Calculations on Ir4GeSi (P4/mmm) with rev-vdW-DF2 yield a calculated VBM–CBM gap of 0.00 eV. Calculations on Pb$_2$CdO$_2$I$_2$ (C2/m) with HSE06 yield a calculated VBM–CBM gap of 3.03 eV. With HSE06, we obtain for Au2Al2S3Se (C2) a calculated VBM–CBM gap of 2.73 eV. With HSE03, we obtain for RuPdGaAl (F-43m) a calculated VBM–CBM gap of 0.00 eV. With evGW0@r2SCAN, we obtain for Ga2Al2PAs3 (Amm2) a calculated VBM–CBM gap of 1.93 eV. With DD-r2SCANH, we obtain for Bi2Sb2SSeTe4 (Cm) a calculated VBM–CBM gap of 0.75 eV. Calculations on HfZrTi$_2$Ni$_4$Ge$_4$ (Pm) with N12-SX (remark: doubtful: the k-points may have missed a band edge, or a crossing of bands) yield a calculated VBM–CBM gap of 0.82 eV. With r2SCAN+D3(BJ)-ATM+SOC, we obtain for PdPt$_3$Zn$_4$ (P4/mmm) a calculated VBM–CBM gap of 0.00 eV. With SCAN, we obtain for CdPdAu$_6$ (I4/mmm) a calculated VBM–CBM gap of 0.00 eV. With evGW@r2SCAN, we obtain for InGa$_3$P$_3$As (R3m) (-1% (0001) biaxial strain) a calculated VBM–CBM gap of 1.42 eV. Calculations on MgTiRhAl (F$\bar{4}$3m) with HSE06 yield a calculated VBM–CBM gap of 1.12 eV. With HSE12s, we obtain for Pt$_2$PdB (Imma) a calculated VBM–CBM gap of 0.00 eV. Experiment gives unstrained AgAlTe2 (I-42d) a band gap of 2.3 eV. With AM05, we obtain for AgAlTe$_2$ (I$\bar{4}$2d) (+0.8% (110) biaxial strain) a calculated VBM–CBM gap of 1.09 eV. Calculations on VTi$_2$W$_3$ (P4/mmm) with AM05 yield a calculated VBM–CBM gap of 0.00 eV. Calculations on NaPN2 (Fd-3m) with MN12-SX yield a calculated VBM–CBM gap of 1.25 eV. Calculations on Ti$_4$S$_3$O$_3$ (C2) with PBEsol+SOC yield a calculated VBM–CBM gap of 0.00 eV.